Simulation summary

When ferroelectric lithium niobate [R3c, #161] (uniaxial strain ε = -0.8% along [0001]) is calculated with DFT-PBEsol, the cell volume per atom is 10 Å^3/atom. Measurements on unstrained LiNbO3 (R3c) find a volume of 10.62 Å³/atom (300 K, diffraction).
We ran DFT-PBE on LaAgO2 [R-3m, #166] and found that its a-axis length is 3.844 Å, its cell parameter along the c axis is 18.54 Å, its ρ_calc is 5.854 g/cm3 and its average distance from each atom to its closest neighbor is 2.152 Å.
We ran rigid-ion Morse (force field) on rocksalt nickel oxide ((001) in-plane biaxial strain of -1.2%) (remark: not the ground state) and found that its elastic strain energy is 3.365 meV/atom and its ⟨σ_∥⟩ (tension positive) is -5.052 GPa.
When ZrMoS4 [P-6m2, #187] is calculated with PBE+D3(BJ), the cell volume per atom is 19 Å^3/atom.
We ran DFT-PBEsol on Hf2CN [C2/m, #12] (uniaxial strain ε = -2% along [100]) and found that its cell volume per atom is 12 Å^3/atom.
When In2SeS [P-6m2] (at 1.5 GPa) is calculated with PET-MAD-S 1.6+D3(BJ) (machine-learned potential), the cell volume per atom is 27 Å^3/atom.
When Ga5NP3As [Cm, #8] is calculated with DFT-PBE, the mean density of states in a window of roughly ±0.2 eV centred on E_F is 0.009 states/eV per atom.
When a 2D sheet of ZrSn3S8 (ε_yy = +1.5%, other strain components zero, y in-plane and ⊥ shortest lattice vector) is calculated with DFT-r2SCAN, the electron affinity χ is 5.9 eV.
When Li3Al5 [P2/m, #10] is calculated with DFT-r2SCAN, the cell volume per atom is 16 Å^3/atom.
When YAl3O6 [R3, #146] (uniaxial strain ε = -2.4% along [0001]) is calculated with MACE-MPA-0 (machine-learned potential), the wavenumber of the lowest-lying optical phonon at the Brillouin zone centre (negative if imaginary) is 153.2 cm-1.
We ran PET-OMAD-S (machine-learned potential) on Hf2CSi [R-3m, #166] and found that its bulk modulus is 156 GPa.
When WMoO4 [P-6m2, #187] ((0001) in-plane biaxial strain of +1%) is calculated with HSEsol, the calculated band gap E_g is 0.8 eV.
We ran DFT-PBE on GaAlN2 [P3m1, #156] and found that its calculated direct band gap is 2.599 eV.
We ran DFT-PBE on Cu3TaSe2S2 [Cmm2, #35] and found that its calculated direct band gap is 2.151 eV.
We ran DFT-PBEsol on InGa3N4 [P-4m2, #115] (+2.4% (001) biaxial strain, out-of-plane dimension fixed) and found that its wavenumber of the lowest-lying optical phonon at the Brillouin zone centre (negative if imaginary) is 109.5 cm-1.
We ran DFT-PBE on L12 TiCo3 [Pm-3m] and found that its mean density of states in a window of roughly ±0.2 eV centred on E_F is 1.125 states/eV per atom, its mean Fermi speed is 2.379 10⁵ m/s, its spin polarization ratio near the Fermi energy is -74.88 % and its largest on-site spin moment is 1.104 μB.
When BaH2GeO4 [I-42d, #122] (same cell size and shape as SrH2GeO4) is calculated with DFT-PBEsol, the calculated direct band gap is 4.780 eV.
We ran DFT-PBE on GeSn2N4 [P2_1/m, #11] and found that its cell volume per atom is 16 Å^3/atom.
When tetraphosphorus pentasulfide [P2_1/m, #11] is calculated with rev-vdW-DF2 (remark: doubtful), the hole effective mass (harmonic mean over directions) is 1.706 m_0.
We ran DFT-PBEsol on InGaSe2 [I222, #23] (remark: doubtful: the gap is so narrow that the bands may be crossed or inverted) and found that its calculated direct band gap is 0.024 eV.
We ran DFT-PBEsol on Ba2PbSnO6 [P4/mmm, #123] ((001) in-plane biaxial strain of -0.75%) and found that its a-axis length is 5.914 Å, its cell parameter along the c axis is 4.231 Å, its ρ_calc is 7.816 g/cm3, its average distance from each atom to its closest neighbor is 2.247 Å, its distance from tin to the closest atom in its first coordination shell is 2.041 Å and its d_max from Sn to its first coordination shell is 2.115 Å.
We ran DFT-PBEsol on PdCo5Al6 [C2/m, #12] and found that its cell volume per atom is 12 Å^3/atom.
We ran DFT-PBE on V3WNi2C [Fd-3m, #227] and found that its magnetization M is 0.0 Bohr magnetons per atom.
We ran SevenNet-0 (machine-learned potential) on Pt3NiSi4 [Cmc2_1, #36] ((001) in-plane biaxial strain of -1%) and found that its elastic strain energy is 1.260 meV/atom and its ⟨σ_∥⟩ (tension positive) is -1.460 GPa.